Calculated properties

Formula & Symmetry & Case & Functional & Remark & Result & observed \\
\hline
In$_3$Ga$_5$Se$_8$ & - & ultrathin sheet, -2% biaxial strain in its plane & HSE06@PBE & doubtful & valence band maximum below the vacuum level 6.23 eV & - \\
Pb$_4$GeSn$_3$ & P2, no. 3 & - & DFT (LDA) & - & cell volume per atom 33.5 Å³ per atom & - \\
TaNbCN & Pmm2, no. 25 & +2.4% biaxial strain in the (010) plane, other dimensions held & PET-OMat-S (machine-learned potential) & - & E(ε) − E(0) 29.93 meV per atom; average in-plane normal stress (+ tensile, − compressive) 16.68 GPa & - \\
NaCl-type silver(I) iodide & - & - & DFT (LDA) & - & cell volume per atom 26.4 Å³ per atom & AgI (P6mm): volume 34.45 Å³/atom (diffraction) \\
Hf$_2$ZrTiSe$_8$ & P$\bar{4}$2m, no. 111 & - & DFT (PBEsol) & - & min. optical phonon freq. at Γ (imag. as negative) -40.81 1/cm & - \\
Ta$_2$VSi$_6$ & C222, no. 21 & - & MACE-MPA-0 (machine-learned potential) & - & cell volume per atom 14.0 Å³ per atom & - \\
WCS & C2/m, no. 12 & - & optB88-vdW & - & density of states within about 0.2 eV of the Fermi energy 0.415 states/eV per atom & - \\
PtZn & P4/mmm, no. 123 & on the lattice of NiZn & DFT (PBE) & - & density of states within about 0.2 eV of the Fermi energy 0.183 states/eV per atom; mean carrier speed at the Fermi energy 12.91 10⁵ m/s; shear modulus (VRH average) 132.0 GPa; aggregate Young's modulus Y (VRH) 358.9 GPa; elastic constant C$_{11}$ 649.0 GPa; elastic constant C$_{12}$ 270.7 GPa & - \\
In$_2$Al$_5$AsSb$_4$P$_2$ & Cm, no. 8 & +0.5% uniaxial strain along [100] & DFT (PBEsol) & - & calculated E$_g$ 0.47 eV & - \\
Ba$_2$TaOsO$_6$ & P4/mmm, no. 123 & - & MACE-MPA-0 (machine-learned potential) & without LO-TO splitting & highest optical phonon frequency at Γ 587 1/cm & - \\
LiV2O2F3 & Cc & - & DFT (r2SCAN) & - & net magnetization 0.50 μB per atom & - \\
CoTi & Pm$\bar{3}$m, no. 221 & - & DFT (PBE) & doubtful & net magnetization 0.42 μB per atom & - \\
Li$_2$CuAs & Fm$\bar{3}$m, no. 225 & on the lattice of Li2NaAs & DFT (LDA) & without LO-TO splitting & highest optical phonon frequency at Γ 298 1/cm & - \\
trigonal tellurium & - & +2% biaxial strain in the (0001) plane, other dimensions held & DFT (PBEsol) & doubtful: the gap is so narrow that the bands may be crossed or inverted & calculated direct gap E$_g$,dir 0.035 eV & unstrained Te (hexagonal, P3121): band gap 0.33 eV \\
Hg$_5$S$_3$Se$_2$ & R3m, no. 160 & - & MACE-MPA-0 (machine-learned potential) & - & elastic constant C$_{44}$ 11.52 GPa; ν (Hill average) 0.358; longitudinal wave speed c$_L$ in a polycrystal 2.914 km/s; polycrystalline shear wave velocity 1.369 km/s; Debye temperature from elastic constants 149.9 K & - \\
Ga$_8$P$_5$As$_3$ & Pm, no. 6 & +0.5% biaxial strain in the (100) plane & DFT (PBE) & - & a 6.813 Å; unit-cell parameter b 3.963 Å; c 13.05 Å; ρ$_{calc}$ 4.416 g cm⁻³; ⟨d$_{NN}$⟩ 2.405 Å; shortest center-to-vertex distance in the As coordination polyhedron 2.454 Å & - \\